{"formula": "orthorhombic In2Se", "sg": "Fmm2, No. 42", "case": "constrained to the In2Te lattice", "xc": "hybrid DFT (HSE06)", "mean density of states in a window of roughly ±0.2 eV centred on E_F [states/eV per atom]": 0.112}
{"formula": "Sr4Zn3Ga", "sg": "Pmm2", "xc": "DFT (r2SCAN)", "mean density of states in a window of roughly ±0.2 eV centred on E_F [states/eV per atom]": 0.792, "shear modulus (VRH average) [GPa]": 13.60, "Young's modulus (Voigt–Reuss–Hill average) [GPa]": 35.20, "Poisson's ratio ν_H in the Hill approximation": 0.294, "longitudinal wave velocity of the polycrystalline aggregate [km s⁻¹]": 3.370, "polycrystalline transverse sound velocity [km s⁻¹]": 1.820}
{"formula": "tetragonal Ca2O5Ti2", "sg": "P4/mmm, No. 123", "case": "constrained to the Sr2Ti2O5 lattice", "xc": "DFT (r2SCAN)", "mean density of states in a window of roughly ±0.2 eV centred on E_F [states/eV per atom]": 0.341, "shear modulus (VRH average) [GPa]": 59.30, "Young's modulus (Voigt–Reuss–Hill average) [GPa]": 151.2, "elastic stiffness c11 [GPa]": 243.8, "elastic stiffness c12 [GPa]": 150.1, "elastic stiffness c13 [GPa]": 47.46}
{"formula": "hexagonal Te6TiW2", "sg": "P-6m2, No. 187", "xc": "MS1", "mean density of states in a window of roughly ±0.2 eV centred on E_F [states/eV per atom]": 0.172}
{"formula": "rhombohedral Au4CaSb2", "sg": "R-3m, No. 166", "xc": "DFT (PBEsol)", "mean density of states in a window of roughly ±0.2 eV centred on E_F [states/eV per atom]": 0.214}
{"formula": "MgIrRhAl", "sg": "F-43m", "case": "+3% biaxial strain in the (001) plane", "xc": "DFT (LDA)", "mean density of states in a window of roughly ±0.2 eV centred on E_F [states/eV per atom]": 0.284, "average Fermi velocity [10⁵ m/s]": 8.681, "strain energy [meV atom⁻¹]": 26.32, "mean biaxial stress (tension positive) [GPa]": 10.03}
{"formula": "hexagonal GePbSn2", "sg": "P-6m2, No. 187", "xc": "SCAN+rVV10", "mean density of states in a window of roughly ±0.2 eV centred on E_F [states/eV per atom]": 0.174}
{"formula": "tetragonal Au4BaBi4", "sg": "I4/m, No. 87", "xc": "DFT (r2SCAN)", "remark": "doubtful", "mean density of states in a window of roughly ±0.2 eV centred on E_F [states/eV per atom]": 0.378}
{"formula": "tetragonal O4Sr2Ta", "sg": "I4/mmm, No. 139", "case": "[100] axis strained uniaxially by +3%", "xc": "MS-B86bl", "mean density of states in a window of roughly ±0.2 eV centred on E_F [states/eV per atom]": 0.369, "strain energy [meV atom⁻¹]": 9.107, "longitudinal stress in uniaxial tension (+) or compression (−) [GPa]": 6.364}
{"formula": "rhombohedral Mo2Ti3", "sg": "R-3m, No. 166", "xc": "DFT (r2SCAN)", "mean density of states in a window of roughly ±0.2 eV centred on E_F [states/eV per atom]": 1.178}
{"formula": "rhombohedral C3NTi3V", "sg": "R3m, No. 160", "xc": "r²SCAN+D3(BJ)", "mean density of states in a window of roughly ±0.2 eV centred on E_F [states/eV per atom]": 0.318}
{"formula": "trigonal Fe7Mn3", "sg": "P3m1, No. 156", "case": "under +4.5% shear between [0001] and [11-20]", "xc": "DFT (r2SCAN)", "mean density of states in a window of roughly ±0.2 eV centred on E_F [states/eV per atom]": 1.206, "strain energy [meV atom⁻¹]": 10.63, "stress in shear [GPa]": 7.379}
{"formula": "rhombohedral Ir2Ti3V3", "sg": "R32, No. 155", "xc": "DFT (LDA)", "mean density of states in a window of roughly ±0.2 eV centred on E_F [states/eV per atom]": 0.871}
{"formula": "orthorhombic NbSi4Ti2V", "sg": "Pmmm, No. 47", "xc": "vdW-DF2", "mean density of states in a window of roughly ±0.2 eV centred on E_F [states/eV per atom]": 0.539}
{"formula": "rhombohedral Ru5W2", "sg": "R-3m, No. 166", "case": "(0001)-plane biaxial strain: +1.2%", "xc": "DFT (r2SCAN)", "mean density of states in a window of roughly ±0.2 eV centred on E_F [states/eV per atom]": 1.095, "strain energy [meV atom⁻¹]": 7.765, "mean biaxial stress (tension positive) [GPa]": 6.942}
{"formula": "orthorhombic Au2GaSn2", "sg": "Cmc2_1, No. 36", "case": "[010] axis strained uniaxially by -2.4%", "xc": "DFT (PBEsol)", "mean density of states in a window of roughly ±0.2 eV centred on E_F [states/eV per atom]": 0.262, "strain energy [meV atom⁻¹]": 2.647, "longitudinal stress in uniaxial tension (+) or compression (−) [GPa]": -1.546}
{"formula": "monoclinic AuCuIn3", "sg": "P2/m, No. 10", "xc": "N12", "mean density of states in a window of roughly ±0.2 eV centred on E_F [states/eV per atom]": 0.378}
{"formula": "tetragonal Ag3Nb", "sg": "P4/nmm, No. 129", "xc": "M06-SX", "mean density of states in a window of roughly ±0.2 eV centred on E_F [states/eV per atom]": 0.335}
{"formula": "tetragonal B2Fe2Mn", "sg": "P4/mbm, No. 127", "xc": "hybrid DFT (HSE06)", "mean density of states in a window of roughly ±0.2 eV centred on E_F [states/eV per atom]": 0.193, "spin polarisation near the Fermi level [%]": 33.16, "maximum site-projected spin moment [μ_B]": 3.268}
{"formula": "cubic Au3Sn", "sg": "Fm-3m, No. 225", "xc": "DFT (LDA)", "mean density of states in a window of roughly ±0.2 eV centred on E_F [states/eV per atom]": 0.209, "average Fermi velocity [10⁵ m/s]": 10.93, "elastic stiffness c11 [GPa]": 127.7, "elastic stiffness c12 [GPa]": 141.0, "elastic stiffness c44 [GPa]": 25.88}
{"formula": "SrZrSb2", "sg": "R-3m", "xc": "mBEEF", "mean density of states in a window of roughly ±0.2 eV centred on E_F [states/eV per atom]": 0.205, "average Fermi velocity [10⁵ m/s]": 5.751}
{"formula": "LaCoGe3", "sg": "I4mm", "case": "-2% biaxial strain in the (001) plane", "xc": "r²SCAN-L", "mean density of states in a window of roughly ±0.2 eV centred on E_F [states/eV per atom]": 0.348}
{"formula": "SrPtMnGe2", "sg": "I-4m2", "xc": "DFT (LDA)", "mean density of states in a window of roughly ±0.2 eV centred on E_F [states/eV per atom]": 0.807, "spin polarisation near the Fermi level [%]": -35.49, "maximum site-projected spin moment [μ_B]": 1.780}
{"formula": "Nb5Se4", "sg": "I4/m", "case": "+1% biaxial strain in the (110) plane", "xc": "GFN1-xTB (tight binding)", "mean density of states in a window of roughly ±0.2 eV centred on E_F [states/eV per atom]": 1.571}
{"formula": "Fe3Ge", "sg": "Pm-3m", "case": "spins parallel", "xc": "optB86b-vdW+SOC", "mean density of states in a window of roughly ±0.2 eV centred on E_F [states/eV per atom]": 0.776, "maximum site-projected spin moment [μ_B]": 2.092, "largest absolute orbital contribution to an atom's magnetic moment [μ_B]": 0.059, "expt.": "Fe3Ge (Pm-3m): ordered moment 2.2 μB (for Fe, by magnetisation measurements)"}
{"formula": "hexagonal CaNi3Si2", "sg": "P6/mmm, No. 191", "case": "+2% biaxial strain in (10-10), no Poisson relaxation", "xc": "DFT (PBEsol)", "mean density of states in a window of roughly ±0.2 eV centred on E_F [states/eV per atom]": 0.644, "strain energy [meV atom⁻¹]": 11.63, "mean biaxial stress (tension positive) [GPa]": 6.637}
{"formula": "RhNiAgRu3", "sg": "Amm2", "xc": "DFT (r2SCAN)", "mean density of states in a window of roughly ±0.2 eV centred on E_F [states/eV per atom]": 1.459}
{"formula": "orthorhombic OP3Zr4", "sg": "Cmmm, No. 65", "case": "under +2.4% shear between [001] and [010]", "xc": "DFT (r2SCAN)", "mean density of states in a window of roughly ±0.2 eV centred on E_F [states/eV per atom]": 0.520, "strain energy [meV atom⁻¹]": 1.604, "stress in shear [GPa]": 1.274}
{"formula": "rhombohedral Mo3NbTi2", "sg": "R-3m, No. 166", "xc": "mBEEF", "mean density of states in a window of roughly ±0.2 eV centred on E_F [states/eV per atom]": 0.650}
{"formula": "TiFe3Cd2", "sg": "P4/mmm", "case": "on the lattice of TiFe3Al2", "xc": "DFT (PBEsol)", "mean density of states in a window of roughly ±0.2 eV centred on E_F [states/eV per atom]": 0.799, "spin polarisation near the Fermi level [%]": -45.99, "maximum site-projected spin moment [μ_B]": 2.001}
{"formula": "orthorhombic GeHf4In", "sg": "Cmmm, No. 65", "xc": "GAM", "mean density of states in a window of roughly ±0.2 eV centred on E_F [states/eV per atom]": 0.516}
{"formula": "CoNi2Se4", "sg": "C2/m", "case": "-0.5% biaxial strain in the (010) plane", "xc": "DFT (PBEsol)", "mean density of states in a window of roughly ±0.2 eV centred on E_F [states/eV per atom]": 0.634, "strain energy [meV atom⁻¹]": 0.451, "mean biaxial stress (tension positive) [GPa]": -0.864}